DFT results

Task: estimate the DFT (LDA) result for Hf-substituted perovskite BaTiO3 (7 Hf on Ti sites per 8 formula units) (one special quasirandom structure relaxed to zero stress, space group P4/m, pseudocubic a ≤ b ≤ c) (remark: not checked against measurements; its symmetry isn't settled).
Answer: lattice constant a 4.102 Å, lattice constant b 4.102 Å, lattice constant c 4.109 Å, volume per formula unit 69.13 Å³ and mean bond angle at the anions that join octahedra 176.4 degrees

Task: estimate the DFT-PBEsol result for TiNi2Cu in #59 (a < b setting).
Answer: lattice constant a 4.1719 Å, lattice constant b 5.1103 Å and lattice constant c 4.3721 Å
Experimentally, it has a = 5.067, b = 4.216, c = 4.495 Å (on the paper's own axes).

Q: What does DFT-PBEsol give for a rutile TiO2 supercell (8 formula units) with 1 Mg and 1 W substituting for Ti atoms (lowest-energy config. found, stress = 0, SG P1, ideal rutile axes, a ≤ b) (remark: not checked against measurements)?
A: The lattice constant a is 4.623 Å, the lattice constant b is 4.623 Å, the lattice constant c is 2.966 Å, the volume per formula unit is 31.70 Å³ and the largest deviation of a cell angle from 90° is 0.2 degrees.

Q: What does DFT-r2SCAN give for zincblende GaN with 41.7% Y cation substitution (relaxed lattice parameters and positions (zero stress), one Ga28Y20N48 SQS, no configurational averaging) (remark: not checked against measurements)?
A: The lattice constant a is 4.811 Å.